Calculated properties

CsAl2I7 in I41md; DFT-PBE; volume 164 Å³/atom
Ta4SiB in P4/mcc; DFT-r2SCAN; energy of formation -0.6 eV/atom
BaHgO2 in P63/mmc; DFT-HSE06; energy of formation -1.7 eV/atom
LiMnFeO3 in Cc; r2SCAN+U; net moment 0.0 μB/atom
VAs in Cmcm; DFT-r2SCAN; net moment 0.0 μB/atom
MgPtO3 in R-3; PBEsol, at 300 K with vibrations; volume at 300 K with vibrations by PBEsol 10.86 Å³ per atom
Ba3Pd2O7 in I4/mmm; DFT-r2SCAN; energy of formation -1.8 eV/atom
Nb9Cu in R-3m; DFT-r2SCAN; bulk modulus 170 GPa; shear modulus 13 GPa; Young's modulus 39 GPa
UNi4B in P6/mmm; DFT-r2SCAN; density 10.98 g/cm³; energy above competing phases -32 meV/atom; cohesive energy 5.39 eV/atom; states at Fermi level 0.62 per eV per atom
Ta2BAs in P63/mmc; DFT-PBE; shear modulus 137.3 GPa; Young's modulus 336 GPa
ZrNi2Be3 in P6/mmm; DFT-r2SCAN; volume 11 Å³/atom
Li2CaMgF6 in P21; DFT-r2SCAN; energy of formation -3.6 eV/atom
Cu(AsF6)F in Imma; r2SCAN+rVV10; computed least direct gap 1.57 eV
BaSrSnO4 in I4mm; DFT-r2SCAN; density 6.18 g/cm³; energy above competing phases 15 meV/atom; cohesive energy 5.25 eV/atom
Hg3ZnCl4 in P-1; DFT-HSE06; computed least direct gap 2.76 eV
AgSbTe2 (silver antimony telluride) in R-3m; DFT-PBE; computed band gap 0.0 eV; vs experimental value: AgSbTe2 (alloy, Fm-3m): band gap 0.3 eV (optical reflectance)